DFT-PBE gives Co₂Pd₃Zn₈ in #217 a magnetic moment per atom of 0.0 Bohr magnetons per atom.

r2SCAN+D3(BJ) predicts that gadolinium arsenide (GdAs) in #225 has a magnetic moment per atom of 3.5 Bohr magnetons per atom.

DFT-PBE predicts that HfNbZrTiO₈ in #82 has a magnetic moment per atom of 0.0 Bohr magnetons per atom.

DFT (r2SCAN) predicts that FePtNi in #156 has a magnetic moment per atom of 1.4 Bohr magnetons per atom.

SCAN predicts that PtCoAl2 in P4/mmm has a magnetic moment per atom of 0.2 Bohr magnetons per atom.

DFT (LDA) predicts that Bi₂RuFeO₆ in #146 (remark: not the ground state) has a magnetic moment per atom of 0.4 Bohr magnetons per atom.

PBEsol+U predicts that VNCl in #65 (at 6 gigapascals) has a magnetic moment per atom of 0.3 Bohr magnetons per atom.

PBE+U gives LiMnGeO₄ in #11 a magnetic moment per atom of 0.0 Bohr magnetons per atom.

DFT (r2SCAN) gives K₄NaMnO₄ in #59 a magnetic moment per atom of 0.4 Bohr magnetons per atom.

Experimentally, unstrained Fe (Im-3m) has a saturation moment per atom of 2.22 μB (bulk). DFT-PBE predicts that iron (Fe) in #229 (under biaxial strain of -0.8% in the (001) plane) has a magnetic moment per atom of 2.1 Bohr magnetons per atom.

DFT-PBEsol predicts that AuFeTe2 in Cm (+1.5% uniaxial strain along [100]) has a magnetic moment per atom of 0.0 Bohr magnetons per atom.

DFT (r2SCAN) predicts that AgCdNiF₆ in #163 has a magnetic moment per atom of 0.3 Bohr magnetons per atom.

DFT-PBE predicts that RbYCr₂O₆ in #123 (uniaxial strain ε = -1.2% along [100]) has a magnetic moment per atom of 0.4 Bohr magnetons per atom.

DFT (r2SCAN) predicts that MgCd₂CuO₄ in #156 has a magnetic moment per atom of 0.1 Bohr magnetons per atom.

PW91 predicts that MnPtAgAl in F-43m has a magnetic moment per atom of 1.0 Bohr magnetons per atom.

DFT (r2SCAN) predicts that LaFeAl2O6 in I-42m (remark: not the ground state) has a magnetic moment per atom of 0.5 Bohr magnetons per atom.

DFT-PBEsol predicts that IrCo₅ in #65 (-3% [100] uniaxial strain, lateral dimensions fixed) has a magnetic moment per atom of 1.2 Bohr magnetons per atom.

Measurements on unstrained Fe0.25Co0.25Ni0.25Pt0.25 (alloy, Fm-3m) find a saturation moment per atom of 1.456 μB (50 K, isothermal magnetization curve). DFT (LDA) gives FeCoPtNi in #47 (under biaxial strain of +1% in the (001) plane) a magnetic moment per atom of 1.4 Bohr magnetons per atom.

PW91 gives HfVS4 in P-3m1 a magnetic moment per atom of 0.2 Bohr magnetons per atom.

DFT-PBEsol gives Cr₃NiBi₄ in #164 (constrained to the Cr₃NiSb₄ lattice) a magnetic moment per atom of 1.1 Bohr magnetons per atom.

DFT-PBEsol gives FeSb in P63/mmc (remark: not the ground state) a magnetic moment per atom of 0.6 Bohr magnetons per atom.

In experiments on GdPd3 (Pm-3m), the saturation moment per atom is 1.75 μB (cubic AuCu3 type, 1.8 K, isothermal magnetisation). DFT-PBEsol predicts that GdPd₃ in #221 has a magnetic moment per atom of 1.8 Bohr magnetons per atom.

LAK gives MnFeAs₂O₆ in #8 a magnetic moment per atom of 0.9 Bohr magnetons per atom.

DFT (r2SCAN) gives La₂FeAlO₆ in #123 (remark: doubtful) a magnetic moment per atom of 0.2 Bohr magnetons per atom.

DFT (r2SCAN) predicts that Bi₂TiCoO₆ in #225 has a magnetic moment per atom of 0.3 Bohr magnetons per atom.

DFT (LDA) predicts that Fe₆GaSb in #187 (magnetic moments reversed on every other (0001) plane) has a magnetic moment per atom of 0.0 Bohr magnetons per atom.

DFT-PBEsol predicts that TmAu₂In in #225 (constrained to the TmCu₂In lattice) has a magnetic moment per atom of 0.4 Bohr magnetons per atom.

In the lab, Fe3Al (Fm-3m) shows a saturation moment per atom of 1.3 μB. DFT (LDA) predicts that Fe3Al in Fm-3m has a magnetic moment per atom of 1.5 Bohr magnetons per atom.

DFT (r2SCAN) predicts that Sb₂Co₂Al₂O₉ in #55 has a magnetic moment per atom of 0.0 Bohr magnetons per atom.

DFT (LDA) gives VSnSe4 in P-3m1 a magnetic moment per atom of 0.2 Bohr magnetons per atom.

DFT-PBEsol predicts that Fe5Co4Pd in P4/mmm (+1% biaxial strain in the (001) plane) has a magnetic moment per atom of 2.1 Bohr magnetons per atom.

DFT (r2SCAN) gives Ca₂MgMn₂O₇ in #139 a magnetic moment per atom of 0.0 Bohr magnetons per atom.